Calculated properties

tetragonal AlAg6Ni (#123)
functional: WC
average DOS within approximately ±0.2 eV of the Fermi level: 0.437 states/eV per atom

orthorhombic Ni2Co3Mn3 (#71), +3% biaxial strain in the (100) plane
functional: PBEsol
average DOS within approximately ±0.2 eV of the Fermi level: 1.142 states/eV per atom
spin polarisation of the electronic states near the Fermi level: 25.97 %
maximum site-projected spin moment: 2.774 μ_B
elastic strain energy: 7.125 meV/atom
average in-plane normal stress (+ tensile, − compressive): 3.653 GPa

tetragonal Al5As4Sb (#82), +2.25% uniaxial strain along [001]
functional: HSE06
length of lattice vector a: 9.060 Å
unit cell dimension c: 5.904 Å
D_calc: 3.813 g/cc
average nearest-neighbor distance: 2.485 Å
distance from arsenic to the closest atom in its first coordination shell: 2.466 Å
d_max from As to its first coordination shell: 2.481 Å

trigonal SiSn (#156), -1.5% biaxial strain in the (0001) plane
functional: PBEsol
average volume per atom: 26.3 Å^3/atom

tetragonal HgCu2SiS4 (#121), at 2 GPa
functional: OFR2
average volume per atom: 18.5 Å^3/atom

A15 niobium-three-tin (#223)
functional: PET-MAD-S 1.6 (machine-learned potential)
remark: doubtful: the cell is unstable against strain in DFT
Voigt–Reuss–Hill shear modulus: 53.49 GPa
Hill Young's modulus EH: 141.9 GPa
stiffness matrix element C11: 221.5 GPa
stiffness matrix element C12: 94.16 GPa
stiffness matrix element C44: 47.61 GPa
Poisson's ratio (Hill): 0.327
lab value: Young's modulus 130 GPa (A15, polycrystal, 300 K, reacted layer, about 1-2 at.% Cu, slightly Sn-poor, vibrating reed), C11 253.8 GPa (single crystal, 300 K, ultrasonic velocity), C12 112.4 GPa (A15, single crystal), C44 40.8 GPa (A15)

rhombohedral W3Mo3Si2 (#155)
functional: SevenNet-l3i5 (machine-learned potential)
average volume per atom: 15.2 Å^3/atom

cubic NbCaS3 (#221)
functional: r2SCAN+SOC
average volume per atom: 22.2 Å^3/atom

hexagonal AlMnLa3S7 (#173), no spin
functional: PBEsol
remark: doubtful: two programs disagree under PBEsol
energy difference ΔE with respect to the ferromagnetically initialised state: 447.3 meV per Mn atom

orthorhombic Ga2TeSe (#46), +3% biaxial strain in the (001) plane
functional: rMS-RPBEl
average in-plane normal stress (+ tensile, − compressive): 1.413 GPa

rhombohedral Hg2Mg3SeTe4 (#160), +2% biaxial strain in the (0001) plane, other dimensions held
functional: HSE06
average nearest-neighbor distance: 2.795 Å
distance from magnesium to the closest atom in its first coordination shell: 2.740 Å
d_max from Mg to its first coordination shell: 2.835 Å

monoclinic NiCo8Rh2 (#12)
functional: r2SCAN
total magnetic moment per atom: 1.61 μ_B/atom